First-principles data

Formula  Space group  Method  Remark  Magnetic moment per atom [Bohr magnetons per atom]  observed
sodium scandium nitride NaSc6N2  P-3m1, No. 164  r2SCAN  the magnetic order is undecided  0.0  -
K4Mo2O7(O2)  P1  HSE06  -  0.0  -
strontium hafnate  Pnma, No. 62  r²SCAN0  -  0.0  -
Sc2MoO6  P321  r2SCAN  -  0.0  -
hafnium tantalum silicide Hf2TaSi2  P4/mbm, No. 127  PBEsol  -  0.0  -
Cu6GeSi2S9  Cc, No. 9  r2SCAN  -  0.0  -
magnesium iridium oxide MgIr2O4  Fd-3m, No. 227  r2SCAN  -  0.0  -
scandium zirconium nitride ScZr23N32  Pm, No. 6  r2SCAN  -  0.0  -
LiPb4GdTh6Cl36  P-3, No. 147  r²SCAN+rVV10  the magnetic order is undecided  0.1  -
Th2Pd6Be  Fm-3m  r2SCAN  -  0.0  -
rock salt yttrium antimonide  -  r²SCAN+rVV10  -  0.0  -
N2O3  P212121  HSE06+D3  -  0.0  -
bcc platinum  -  r2SCAN  -  0.0  -
zinc tantalate  P321, No. 150  r2SCAN  -  0.0  -
indium tin telluride In12Sn5Te12  I-43m, No. 217  r²SCAN+rVV10  -  0.0  -
nickel indium oxide Ni2In2O7  Fd-3m, No. 227  B3LYP  -  0.0  -
magnesium vanadium molybdenum oxide Mg32V7MoO40  P4/m, No. 83  r²SCAN+U  the magnetic order is undecided  0.0  -
GdNiO3  Pnma  r2SCAN  the magnetic order is undecided  1.6  saturation moment per atom 1.5 μB (powder, in a saturating field, 2 K, magnetization to 14 T)
KZr2O2N  R3m  r2SCAN  -  0.0  -
V-Ni-Pt compound V2Ni2Pt  C2/m, No. 12  r2SCAN  -  0.0  -
magnesium manganese vanadium oxide Mg6MnVO8  Fm-3m, No. 225  r²SCAN+U  -  0.1  -
AgAl(CO3)(OH)2  Imma, No. 74  r2SCAN  -  0.0  -
Cs3In(O2)3  R32  r2SCAN  -  0.0  -
yttrium molybdenum rhenium selenide YMo5ReSe8  P1, No. 1  r2SCAN  -  0.0  -
Sc2ZrTe4  P21/m  PBEsol  -  0.0  -
W3Rh2SiC  Fd-3m, No. 227  r2SCAN  -  0.0  -
Zr3SiB5  Cmcm, No. 63  r2SCAN  -  0.0  -
platinum silicide Pt4Si  Cmmm, No. 65  LDA  -  0.0  -
La5Te3  P63/mcm  r²SCAN+rVV10  -  0.0  -
Cs2Li2WAs2Se2  P2/c  r2SCAN  -  0.0  -
palladium platinum arsenide PdPtAs4  P21/c, No. 14  r²SCAN+rVV10  -  0.0  -
Cd16Zn15InPTe31  Cm  HSEsol  -  0.0  -